- Rb₂AgBi in Cmcm, No. 63: r2SCAN+rVV10 electric field gradient (EFG) Vzz at rubidium nuclei -2.08 ×10²¹ V/m², asymmetry parameter of the electric field gradient at Rb 0.45, Rb quadrupolar coupling magnitude 6.73 MHz, maximum rubidium nuclear quadrupole resonance (NQR) frequency 3.47 MHz, electric field gradient (EFG) Vzz at silver nuclei -18.1 ×10²¹ V/m², asymmetry parameter of the electric field gradient at Ag 0.07
- BaSrNiZn in R3m: r2SCAN+rVV10 electric field gradient (EFG) Vzz at barium nuclei -7.44 ×10²¹ V/m², asymmetry parameter of the electric field gradient at Ba 0.00, Ba quadrupolar coupling magnitude 42.4 MHz, maximum barium nuclear quadrupole resonance (NQR) frequency 21.2 MHz, electric field gradient (EFG) Vzz at strontium nuclei -0.80 ×10²¹ V/m², asymmetry parameter of the electric field gradient at Sr 0.00
- lanthanum copper oxysulfide in P4/nmm, No. 129: r²SCAN electric field gradient (EFG) Vzz at lanthanum nuclei 5.80 ×10²¹ V/m², asymmetry parameter of the electric field gradient at La 0.00, La quadrupolar coupling magnitude 28.9 MHz, maximum lanthanum nuclear quadrupole resonance (NQR) frequency 6.20 MHz, electric field gradient (EFG) Vzz at copper nuclei 0.89 ×10²¹ V/m², asymmetry parameter of the electric field gradient at Cu 0.00
- BaPdPtGa3 in Cmcm: r²SCAN electric field gradient (EFG) Vzz at barium nuclei 1.79 ×10²¹ V/m², asymmetry parameter of the electric field gradient at Ba 0.13, Ba quadrupolar coupling magnitude 10.2 MHz, maximum barium nuclear quadrupole resonance (NQR) frequency 5.13 MHz, electric field gradient (EFG) Vzz at palladium nuclei 3.51 ×10²¹ V/m², asymmetry parameter of the electric field gradient at Pd 0.98
- MgAuZnGa in R3m: r²SCAN electric field gradient (EFG) Vzz at magnesium nuclei -0.92 ×10²¹ V/m², asymmetry parameter of the electric field gradient at Mg 0.02, Mg quadrupolar coupling magnitude 4.45 MHz, maximum magnesium nuclear quadrupole resonance (NQR) frequency 1.33 MHz, electric field gradient (EFG) Vzz at zinc nuclei 0.36 ×10²¹ V/m², asymmetry parameter of the electric field gradient at Zn 0.05
- NiGe(BO₃)₂ in R3̄, No. 148: r2SCAN+U electric field gradient (EFG) Vzz at nickel nuclei -0.61 ×10²¹ V/m², asymmetry parameter of the electric field gradient at Ni 0.00, Ni quadrupolar coupling magnitude 2.38 MHz, maximum nickel nuclear quadrupole resonance (NQR) frequency 1.19 MHz, electric field gradient (EFG) Vzz at germanium nuclei -0.59 ×10²¹ V/m², asymmetry parameter of the electric field gradient at Ge 0.00
- Sc₄AlGe₇ in I4̄m2, No. 119: r²SCAN electric field gradient (EFG) Vzz at aluminum nuclei -0.24 ×10²¹ V/m², asymmetry parameter of the electric field gradient at Al 0.00, Al quadrupolar coupling magnitude 0.867 MHz, maximum aluminum nuclear quadrupole resonance (NQR) frequency 0.260 MHz
- VNi2P3 in Pmc21: r²SCAN electric field gradient (EFG) Vzz at vanadium nuclei 1.12 ×10²¹ V/m², asymmetry parameter of the electric field gradient at V 0.58, V quadrupolar coupling magnitude 1.41 MHz, maximum vanadium nuclear quadrupole resonance (NQR) frequency 0.292 MHz
- La₃Rh₂Ge₄ in C2/m, No. 12: r²SCAN electric field gradient (EFG) Vzz at rhodium nuclei 10.8 ×10²¹ V/m², asymmetry parameter of the electric field gradient at Rh 0.40
- BaCoAl4 in Pmma: r²SCAN electric field gradient (EFG) Vzz at barium nuclei -8.02 ×10²¹ V/m², asymmetry parameter of the electric field gradient at Ba 0.31, Ba quadrupolar coupling magnitude 45.8 MHz, maximum barium nuclear quadrupole resonance (NQR) frequency 23.3 MHz, electric field gradient (EFG) Vzz at cobalt nuclei 2.08 ×10²¹ V/m², asymmetry parameter of the electric field gradient at Co 0.40
- CaRh₂Ge₂ in I4/mmm, No. 139: r²SCAN electric field gradient (EFG) Vzz at calcium nuclei -2.03 ×10²¹ V/m², asymmetry parameter of the electric field gradient at Ca 0.00, Ca quadrupolar coupling magnitude 2.00 MHz, maximum calcium nuclear quadrupole resonance (NQR) frequency 0.429 MHz, electric field gradient (EFG) Vzz at rhodium nuclei -0.26 ×10²¹ V/m², asymmetry parameter of the electric field gradient at Rh 0.00
- Ta₂Nb₅Co₆ in R3̄m, No. 166: r²SCAN electric field gradient (EFG) Vzz at tantalum nuclei -13.6 ×10²¹ V/m², asymmetry parameter of the electric field gradient at Ta 0.26, Ta quadrupolar coupling magnitude 1045 MHz, maximum tantalum nuclear quadrupole resonance (NQR) frequency 222 MHz, electric field gradient (EFG) Vzz at cobalt nuclei 1.70 ×10²¹ V/m², asymmetry parameter of the electric field gradient at Co 0.22
- Ni₄Si in I4/m, No. 87: r²SCAN electric field gradient (EFG) Vzz at nickel nuclei 2.42 ×10²¹ V/m², asymmetry parameter of the electric field gradient at Ni 0.94, Ni quadrupolar coupling magnitude 9.49 MHz, maximum nickel nuclear quadrupole resonance (NQR) frequency 5.39 MHz, electric field gradient (EFG) Vzz at silicon nuclei 0.39 ×10²¹ V/m², asymmetry parameter of the electric field gradient at Si 0.00
- Sr₃Ga₃Ge₂SbO₁₄ in P321, No. 150: r²SCAN electric field gradient (EFG) Vzz at antimony nuclei -4.39 ×10²¹ V/m², asymmetry parameter of the electric field gradient at Sb 0.00, Sb quadrupolar coupling magnitude 57.6 MHz, maximum antimony nuclear quadrupole resonance (NQR) frequency 17.3 MHz
- C₂₆H₂₄CuF₂N₄O₈ in P1̄, No. 2: r2SCAN+rVV10 electric field gradient (EFG) Vzz at copper nuclei -10.5 ×10²¹ V/m², asymmetry parameter of the electric field gradient at Cu 0.17, Cu quadrupolar coupling magnitude 55.8 MHz, maximum copper nuclear quadrupole resonance (NQR) frequency 28.1 MHz, electric field gradient (EFG) Vzz at fluorine nuclei 27.5 ×10²¹ V/m², asymmetry parameter of the electric field gradient at F 0.19
- Mg₃Rh₃CuGa₂ in P6̄2m, No. 189: r²SCAN electric field gradient (EFG) Vzz at copper nuclei 4.90 ×10²¹ V/m², asymmetry parameter of the electric field gradient at Cu 0.00, Cu quadrupolar coupling magnitude 26.0 MHz, maximum copper nuclear quadrupole resonance (NQR) frequency 13.0 MHz, electric field gradient (EFG) Vzz at gallium nuclei 4.94 ×10²¹ V/m², asymmetry parameter of the electric field gradient at Ga 0.00
- Sr₃Ag₂Ge₃ in Cmcm, No. 63: r²SCAN electric field gradient (EFG) Vzz at silver nuclei 16.9 ×10²¹ V/m², asymmetry parameter of the electric field gradient at Ag 0.31
- FrLiCdPo₂ in I4̄m2, No. 119: r2SCAN+rVV10 electric field gradient (EFG) Vzz at francium nuclei -3.97 ×10²¹ V/m², asymmetry parameter of the electric field gradient at Fr 0.00, electric field gradient (EFG) Vzz at lithium nuclei -0.023 ×10²¹ V/m², asymmetry parameter of the electric field gradient at Li 0.00, Li quadrupolar coupling magnitude 0.023 MHz, maximum lithium nuclear quadrupole resonance (NQR) frequency 0.011 MHz
- SrZrO3 in Imma: r²SCAN electric field gradient (EFG) Vzz at strontium nuclei -4.84 ×10²¹ V/m², asymmetry parameter of the electric field gradient at Sr 0.48, Sr quadrupolar coupling magnitude 35.7 MHz, maximum strontium nuclear quadrupole resonance (NQR) frequency 5.84 MHz, electric field gradient (EFG) Vzz at zirconium nuclei -1.89 ×10²¹ V/m², asymmetry parameter of the electric field gradient at Zr 0.56 [lab value: SrZrO3 (Pnma): field gradient asymmetry = 0.62 (for Sr, by nuclear magnetic resonance), quadrupole coupling = 31.2 MHz (for Sr, for ⁸⁷Sr, by nuclear magnetic resonance)]
- CaLaPd₅P₂ in P4/mmm, No. 123: r²SCAN electric field gradient (EFG) Vzz at calcium nuclei 0.68 ×10²¹ V/m², asymmetry parameter of the electric field gradient at Ca 0.00, Ca quadrupolar coupling magnitude 0.668 MHz, maximum calcium nuclear quadrupole resonance (NQR) frequency 0.143 MHz, electric field gradient (EFG) Vzz at lanthanum nuclei -5.59 ×10²¹ V/m², asymmetry parameter of the electric field gradient at La 0.00
- La₂GeS₅ in P2₁/c, No. 14: r²SCAN electric field gradient (EFG) Vzz at germanium nuclei -5.75 ×10²¹ V/m², asymmetry parameter of the electric field gradient at Ge 0.95, Ge quadrupolar coupling magnitude 27.3 MHz, maximum germanium nuclear quadrupole resonance (NQR) frequency 4.20 MHz
- NbO(AsO4) in P4/n: r²SCAN electric field gradient (EFG) Vzz at niobium nuclei -0.89 ×10²¹ V/m², asymmetry parameter of the electric field gradient at Nb 0.00, Nb quadrupolar coupling magnitude 6.88 MHz, maximum niobium nuclear quadrupole resonance (NQR) frequency 1.15 MHz, electric field gradient (EFG) Vzz at arsenic nuclei 3.46 ×10²¹ V/m², asymmetry parameter of the electric field gradient at As 0.00
- Ba₃Ge₂As₄ in C2/c, No. 15: r2SCAN+rVV10 electric field gradient (EFG) Vzz at germanium nuclei -4.64 ×10²¹ V/m², asymmetry parameter of the electric field gradient at Ge 0.82, Ge quadrupolar coupling magnitude 22.0 MHz, maximum germanium nuclear quadrupole resonance (NQR) frequency 3.46 MHz
- RuIn₃ in P4₂/mnm, No. 136: r²SCAN electric field gradient (EFG) Vzz at ruthenium nuclei 2.13 ×10²¹ V/m², asymmetry parameter of the electric field gradient at Ru 0.03, Ru quadrupolar coupling magnitude 23.6 MHz, maximum ruthenium nuclear quadrupole resonance (NQR) frequency 7.09 MHz